{"formula": "Zr3Ge3N8", "sg": "Imm2", "case": "neutral N vacancy (next to 3 Ge and 1 Zr), 28-atom cell, from the pure elements", "xc": "r²SCAN", "formation energy E_f [eV]": 1.7}
{"formula": "RuCu5", "sg": "C2/m", "case": "(100) surface, 3.8 Å film", "xc": "PBEsol", "specific surface energy [J/m^2]": 1.9}
{"formula": "SrPd3CuB", "sg": "P6/mmm", "case": "neutral V_Cu center, 36-atom cell", "xc": "HSE12s", "density of states N(E) averaged over approximately EF ± 0.4 eV [states/eV per atom]": 0.252}
{"formula": "SrGeN2", "sg": "P2_1/c", "case": "(001) facet, 7.9 Å film", "xc": "HSE12s+SOC", "calculated band gap Eg [eV]": 2.4}
{"formula": "IrSi", "sg": "P21/c", "case": "(010) surface, 11.4 Å film", "measured": "IrSi (Pnma): work function 5.08 eV (photoemission in UHV)", "xc": "HSE06", "E_vac − EF [eV]": 4.8}
{"formula": "La4Ru4AlGa", "sg": "C2", "xc": "HSE06", "calculated band gap Eg [eV]": 0.0}
{"formula": "γ′-gallium monoselenide", "case": "2D form, 3 layers", "measured": "GaSe (phase not stated): electron affinity 3.35 eV", "xc": "HSE12s", "CBM depth below vacuum [eV]": 3.6}
{"formula": "In2BiSe4", "sg": "Imma", "case": "Ge substituting for In (6-fold site), 1 in 8", "xc": "r²SCAN", "substitution energy E_sub [eV]": 0.8}